According to PBEsol, quasi-harmonic to first order, orthorhombic ScNb5Ga2Si2 (Amm2, no. 38) has a mean linear thermal expansion at 300 K by PBEsol of 7.2 10⁻⁶/K, a mean linear thermal expansion from 300 to 1000 K by PBEsol of 7.8 10⁻⁶/K, a mean Grüneisen parameter at 300 K by PBEsol of 1.57 and a thermal pressure coefficient at 300 K by PBEsol of 3.62 MPa/K.

According to DFT (r2SCAN), hexagonal Sr2GaSi3 (P-6m2, no. 187) has a density of 3.91 g/cm³, an energy above competing phases of 24 meV/atom, a cohesive energy of 3.87 eV/atom and a states at Fermi level of 0.39 per eV per atom.

According to r2SCAN+rVV10, orthorhombic Cs2TiN2 (Ibam, no. 72) has a formation energy of -0.8 eV/atom.

At the isotropic Eliashberg theory in r2SCAN level, B2 ZrRu shows a superconducting temperature by isotropic Eliashberg theory of 0.0 K.

According to an independent-particle absorption spectrum (r2SCAN+D4, shifted to HSE06's gap), monoclinic niobium pentabromide (C2/m, no. 12) (remark: by direct transitions alone, 0.17 eV above the indirect gap) has a photon energy at which absorption reaches 1 per μm of 2.57 eV.

According to r2SCAN+rVV10, monoclinic RbAlSe2 (C2/c, no. 15) has a static dielectric constant of 7.

According to DFT (r2SCAN), hexagonal Ti2PdN (P63/mmc, no. 194) has a resistivity at 300 K of 35 μΩ cm.

According to PBE, for the best-conducting or the mean polarisation, rhombohedral Rb2C6H (R-3m, no. 166) (wavelength: 1064, thickness: 10) has an energy of the lowest plasmon for the best-conducting or the mean polarisation of 2.27 eV.

According to DFT-PBEsol, Ra4AuHg2Tl (R-3m) has a magnetic moment of 0.0 μB/atom.

At the DFT-PBEsol level, La3HfBi5 (P63/mcm) shows a mean linear thermal expansion at 300 K in the full quasi-harmonic approximation by PBEsol of 14.4 10⁻⁶/K, a share of the other modes' expansion at 300 K that stiffening modes cancel, by PBEsol of 0.0 % and a mismatch with 8 × 10⁻⁶/K of the mean linear thermal expansion from 300 to 1000 K by PBEsol of 5.4 10⁻⁶/K.

According to r2SCAN+rVV10, monoclinic K2In2Al3F13 (C2/m, no. 12) has a formation energy of -3.3 eV/atom.

At the DFT (r2SCAN) level, rhombohedral LiRh4AlGe2 (R-3m, no. 166) shows an energy above competing phases of 32 meV/atom and a states at Fermi level of 0.27 per eV per atom.

According to r2SCAN+rVV10, monoclinic IrTeI (C2/m, no. 12) (temperature: 300) has a share of the heat-carrying phonons' scattering that is by four-phonon collisions at 300 K by the Boltzmann equation in r2SCAN of 5 % and a free path beyond which half of the heat is carried at 300 K by the Boltzmann equation in r2SCAN of 49.9 nm.

At the r2SCAN+rVV10 level, orthorhombic Li2VO2N (Cmcm, no. 63) shows a magnetic moment of 0.0 μB/atom.

At the a learned potential, at 300 K with vibrations, on a structure that the potential relaxed and DFT didn't level, NiSi3P4 (I-42m) shows a volume at 300 K with vibrations by a learned potential of 17.27 Å³ per atom. As measured, it has a volume of 17.22 Å³/atom (diffraction).

At the PET-OMAD, anharmonic (SCPH), static frequency at 300 K (on a structure that the potential relaxed and DFT didn't) level, rhombohedral Ag2CaMgCl6 (R-3, no. 148) (temperature: 300) shows a static frequency of the lowest optical mode at Γ at 300 K by SCPH in a learned potential of 25 cm⁻¹.

At the r2SCAN, for one domain at 0 K level, tetragonal Li3VS4 (I-42m, no. 121) shows a size of the longitudinal piezoelectric coefficient d along c of 0.0 pC/N.

According to DFT (r2SCAN), tetragonal LaPd2SiP (I4mm, no. 107) has a resistivity at 300 K of a square wire 8 nm wide in r2SCAN of 25.8 μΩ cm.

At the DFT (r2SCAN) level, monoclinic Na2BiInS4 (P2/c, no. 13) (remark: without LO-TO splitting) shows a highest zone-center phonon of 290 cm-1.

According to DFT (r2SCAN), monoclinic K5HfTe3Cl3 (P21/m, no. 11) has an electronic permittivity of 5.04.

At the PBEsol, quasi-harmonic to first order level, rhombohedral Ga5Si11As4 (R3m, no. 160) shows a mean linear thermal expansion at 300 K by PBEsol of 3.0 10⁻⁶/K, a mean linear thermal expansion from 300 to 1000 K by PBEsol of 3.9 10⁻⁶/K, a mean Grüneisen parameter at 300 K by PBEsol of 0.42 and a thermal pressure coefficient at 300 K by PBEsol of 0.72 MPa/K.

At the DFT (r2SCAN) level, monoclinic OsSbS (P21/c, no. 14) shows a volume of 19 Å³/atom.

At the r2SCAN+rVV10 level, tetragonal LuMgSn (I4/mmm, no. 139) shows a share of sunlight that a flat surface absorbs of 49 %, a plasmonic quality −ε1/ε2 at 633 nm of 0.00, a reflectance at 633 nm of 44 %, a transmittance of daylight through a film 10 nm thick of 25 %, a contrast of the reflectance between polarisations at 633 nm of 11 points and a mean ε2 of the transitions between bands from 800 to 2500 nm of 24.0.

According to DFT (r2SCAN), monoclinic SrCa(TeO3)2 (P21/c, no. 14) has a volume of 16 Å³/atom.

According to r2SCAN+rVV10, RbBrCl2 (Pnma) has a change of the mean refractive index with pressure of 50.84 10⁻³ per GPa, a largest stress-optic coefficient of 79.56 per TPa, a largest acousto-optic figure of merit for longitudinal sound of 118.2 10⁻¹⁵ s³/kg and a largest Brillouin figure n⁷p²/ρv of 1662 10⁻⁹ m² s/kg.

According to DFT-PBEsol, tetragonal LiLu2Pd3 (P4/mmm, no. 123) (wavelength: 633, thickness: 10) has a chroma C* of 9, a share of sunlight that a flat surface absorbs of 38 %, a transmittance of daylight through a film 10 nm thick of 41 %, a width of the hyperbolic range of photon energy of 0.00 eV, a contrast of the reflectance between polarisations at 633 nm of 11 points and a mean absorption of a small sphere in water from 400 to 700 nm of 27.9 μm² per μm³.

At the r2SCAN+rVV10 level, orthorhombic ThZrN2I2 (Pmmn, no. 59) shows a magnetic moment of 0.0 μB/atom.

According to Boltzmann equation in PET-MAD, on a structure that the potential relaxed and DFT didn't, tetragonal YZn2PN4 (I-42m, no. 121) (temperature: 300) has a mean lattice thermal conductivity at 300 K by the Boltzmann equation in a learned potential of 8.50 W/(m K), a lattice thermal conductivity in its best direction at 300 K by the Boltzmann equation in a learned potential of 9.71 W/(m K), a lattice thermal conductivity in its worst direction at 300 K by the Boltzmann equation in a learned potential of 6.06 W/(m K), a ratio of the best direction's lattice thermal conductivity to the worst's at 300 K by the Boltzmann equation in a learned potential of 1.60, a mean lattice thermal conductivity with one isotope of each element at 300 K by the Boltzmann equation in a learned potential of 8.62 W/(m K) and a mean width of the phonons, as a share of their frequency, at 300 K by the Boltzmann equation in a learned potential of 2.0 %.

At the HSE06+D3 level, monoclinic ZrTe3Cl6 (P2, no. 3) shows a calculated least direct gap of 2.17 eV, a density of 3.96 g/cm³ and an energy above competing phases of 51 meV/atom.

At the the Bethe-Salpeter equation (on r2SCAN's bands) level, double perovskite Cs2NaScF6 shows a binding energy of the lowest singlet exciton by the Bethe-Salpeter equation of 3.259 eV, a height of the first bright exciton above the lowest singlet of 286 meV, a total oscillator strength of the first bright exciton of 0.75 per nm³, a best-polarised oscillator strength of the first bright exciton of 0.8 per nm³ and a height of the lowest singlet exciton above the lowest triplet of 212.7 meV.

According to DFT-PBEsol, tetragonal ThSbTe (P4/nmm, no. 129) has a resistivity at 300 K of 21 μΩ cm.

According to hybrid DFT (HSE06), orthorhombic BaAgCu3S3 (Cmcm, no. 63) has a calculated band gap of 1.5 eV.